Formula & Space group & System & Theory & Remark & Result & measured \\
\hline
tetragonal MnCoNi6 & P4/mmm & - & PET-OMat-S (machine-learned potential) & - & elastic stiffness coefficient c44 129.7 GPa; Poisson's ratio νH in the Hill approximation 0.285; aggregate compressional wave velocity VP 5.884 km/s; transverse sound velocity vt of the polycrystalline aggregate 3.229 km/s; Debye temperature from elastic constants 480.8 K & - \\
orthorhombic Sn2PbSi & Pmm2 & +0.75% biaxial strain parallel to (001) & PBE & - & strain energy per atom 0.672 meV atom⁻¹; average in-plane stress (σxx + σyy)/2 (tensile > 0) 0.420 GPa & - \\
orthorhombic YHf2Nb & Pmm2 & in the ScHf2Nb lattice & PBE & - & mean nearest-neighbour distance 3.018 Å; average Y-site bond length (12 nearest neighbors) 3.145 Å & - \\
trigonal CrTiWN3 & P3m1 & - & r2SCAN & doubtful & electronic DOS in a window of about ±0.4 eV centered on the Fermi energy 0.729 states/eV per atom & - \\
rhombohedral SnZnO2 & R3m & - & PBE & doubtful & directionally averaged hole effective mass (harmonic mean) 1.191 m₀ & - \\
monoclinic AlNbO4 & C2/m & -0.5% uniaxial strain along [100] & PET-OMat-S+D3(BJ) (machine-learned potential) & - & cell volume per atom 12.0 Å3/atom & - \\
Li5TaSe5 & C2/m & - & PBE & doubtful & electron effective mass 0.32 m₀ & - \\
CsHgVF6 & Imma & - & r2SCAN & - & max. atomic spin moment ms 1.800 μB & - \\
cubic NaI (sodium iodide) & Fm-3m & - & PBEsol & - & electron effective mass 0.26 m₀ & - \\
orthorhombic CaCdZn & Ima2 & +1.5% biaxial strain parallel to (001) & PET-OMAD-S (machine-learned potential) & - & strain energy per atom 1.838 meV atom⁻¹; average in-plane stress (σxx + σyy)/2 (tensile > 0) 0.925 GPa & - \\
rhombohedral InScO3 & R32 & - & r2SCAN & doubtful: it includes the strain energy of another functional's geometry & formation energy from the elements -2.84 eV per atom & - \\
CsCl-type LiAg & Pm-3m & -2% axial strain in the [110] direction & PET-OMat-S (machine-learned potential) & - & strain energy per atom 0.450 meV atom⁻¹; uniaxial stress (tension positive) -0.375 GPa & - \\
trigonal CdPbSeTe & P3m1 & in the CdHgSeTe lattice & PET-OMat-S (machine-learned potential) & without LO-TO splitting & highest optical phonon frequency at Γ 181 cm^-1 & - \\
trigonal Cs2PtC2 & P-3m1 & -2.25% biaxial strain parallel to (10-10) & GLLB-SC & - & theoretical E_gap 2.30 eV & - \\
trigonal ordered AlSb0.25As0.75 & P3m1 & - & PBEsol & - & mass density 3.864 g/cm3; mean nearest-neighbour distance 2.488 Å; cell length a 4.091 Å; average Al-site bond length (4 nearest neighbors) 2.514 Å & - \\
tetragonal TiTaMo6 & P4/mmm & external pressure of 1.5 GPa & PET-MAD-S 1.6 (machine-learned potential) & - & cell volume per atom 15.8 Å3/atom & - \\
monoclinic TiSiO4 (titanium orthosilicate) & C2 & +2% biaxial strain parallel to (010) & PBEsol & - & distance from titanium to the furthest atom in its first coordination sphere 1.823 Å; perpendicular strain ε⊥ along the (010) normal 0.728 % & - \\
monoclinic ordered WS0.5Se1.5 & C2/m & +4.5% shear, axes [010] and [100] & rev-vdW-DF2 & - & directionally averaged hole effective mass (harmonic mean) 0.882 m₀; strain energy per atom 2.262 meV atom⁻¹; shear stress τ 0.758 GPa & - \\
Mn6InZnN2 & P4/mmm & - & PBEsol & - & theoretical E_gap 0.00 eV & - \\
monoclinic ordered CdCuS1.5Se0.5 & Cm & - & SevenNet-l3i5 (machine-learned potential) & - & polycrystalline shear modulus in the Voigt-Reuss-Hill approximation 11.88 GPa; Hill-averaged Young's modulus 33.35 GPa; Poisson's ratio νH in the Hill approximation 0.403; aggregate compressional wave velocity VP 3.879 km/s; transverse sound velocity vt of the polycrystalline aggregate 1.563 km/s; Debye temperature from elastic constants 186.7 K & - \\
orthorhombic CoMnVS4 & Imma & - & MACE-MPA-0 (machine-learned potential) & - & formation energy from the elements -0.56 eV per atom & - \\
MoSSe & P-6m2 & - & HSE06@PBE & - & theoretical E_gap 1.19 eV & MoSSe (P3m1): optical gap 1.78 eV (film, 1 layer, 0 K, photoluminescence of the neutral exciton) \\
orthorhombic ordered Sn0.5Ge0.5ScSbS4 & C222 & +4.5% biaxial strain parallel to (001) & PBEsol & - & cell length a 7.931 Å; b 11.19 Å; cell parameter along the c axis 7.335 Å; mass density 3.987 g/cm3; mean nearest-neighbour distance 2.611 Å; shortest Ge–X distance (X in the first shell) 2.613 Å & - \\
orthorhombic HfZrN & Cmmm & - & PBE & - & DOS at the Fermi level 0.464 states/eV per atom & - \\